Calculated properties

At the TM level, SbP in C2/m shows a mean density of states in a window of roughly ±0.2 eV centred on EF of 0.216 states/eV per atom and an avg. Fermi velocity vF of 10.10 10⁵ m/s.
According to HSEsol, Zr5Al2C3 in R-3m has a calculated VBM–CBM gap of 0.00 eV.
According to DFT-PBEsol, SrAuGa6 in P4/mmm (remark: without LO-TO splitting) has an ω_max(Γ) of 227 cm^-1.
According to PBEsol+DMFT, VCu8 in I4/mmm (remark: not the ground state) has a maximum long-time d-shell magnetic moment in the paramagnetic phase of 2.768 Bohr magnetons and a maximum equal-time d-shell moment of 3.107 Bohr magnetons.
According to DFT-r2SCAN, Nb17O47 in P2/m (remark: doubtful: it includes the strain energy of another functional's geometry) has a formation enthalpy of -2.56 eV/atom.
At the DFT-r2SCAN level, Ti4Mn3Fe in P4/mmm (+3% biaxial strain in the (100) plane, other dimensions held) (remark: doubtful) shows an elastic strain energy of 30.88 meV per atom.
At the DFT-HSE06 level, MgCd3S4 in P21/m shows a calculated Eg^dir of 1.766 eV.
According to DFT (LDA), CoCu5Pd3 in Imm2 has a magnetic moment of 0.23 Bohr magnetons per atom.
At the DFT-r2SCAN level, BaTi2O5 in Pnma shows an average volume per atom of 13.8 Å³ per atom. In the lab, BaTi2O5 (C2) shows a volume of 12.70 Å³/atom (293 K, diffraction).
At the LAK level, NaMgSb in P4/nmm (+2% uniaxial strain along [110]) shows a conduction-band effective mass of 0.40 m0.
At the DFT-PBEsol level, CeS2 in P4/nmm shows a mean density of states in a window of roughly ±0.4 eV centred on EF of 2.765 states/eV per atom.
According to SCAN, Sn9Si2C in P3m1 has a calculated VBM–CBM gap of 0.00 eV.
According to AM05, YZn2Ga2 in I4/mmm has a mean density of states in a window of roughly ±0.2 eV centred on EF of 0.238 states/eV per atom.
At the rev-vdW-DF2 level, RuNiCu in Imm2 (at 7.5 GPa) shows a mean density of states in a window of roughly ±0.2 eV centred on EF of 1.479 states/eV per atom and an avg. Fermi velocity vF of 2.080 10⁵ m/s.
At the DFT-r2SCAN level, HfTa4CN4 in R3m shows an average volume per atom of 11.0 Å³ per atom.
According to optB86b-vdW, C22H14N2 in P21/c (at 2 GPa) has a conduction-band effective mass of 1.36 m0.